First-principles data

In the lab, LaP (Fm-3m) shows a volume of 27.18 Å³/atom (diffraction). Within DFT (PBEsol), rock-salt LaP in Fm-3m is found to have an average volume per atom of 26.7 Å³ per atom.
Within r2SCAN meta-GGA, Pt$_2$In$_3$ in P-3m1, trigonal is found to have an average volume per atom of 20.1 Å³ per atom.
Experimentally, Ge (Fd-3m) at ambient pressure has a volume of 22.63 Å³/atom (diffraction). hexagonal-diamond germanium in P6$_3$/mmc, hexagonal (6 GPa) was studied in PET-OMAD-S (machine-learned potential), where its average volume per atom equals 21.1 Å³ per atom.
In the lab, Ti (P63/mmc) shows a volume of 17.66 Å³/atom (diffraction). face-centered cubic titanium was studied in DFT (PBEsol), where its average volume per atom equals 16.6 Å³ per atom.
ScGaAl2N4 in P-42m was studied in DFT (PBE), where its average volume per atom equals 11.9 Å³ per atom.
Experimentally, unstrained InP (F-43m) has a volume of 25.03 Å³/atom (diffraction). indium(III) phosphide ((111) biaxial strain, ε = -1.5%) was studied in Vashishta (force field), where its average volume per atom equals 24.8 Å³ per atom.
Experimentally, KO3Cl (P21/m) has a volume of 17.05 Å³/atom (diffraction). KO$_3$Cl phase II was studied in DFT-LDA, where its average volume per atom equals 14.7 Å³ per atom.
Within r2SCAN meta-GGA, TiNiGe half-Heusler (6 GPa) is found to have an average volume per atom of 14.3 Å³ per atom.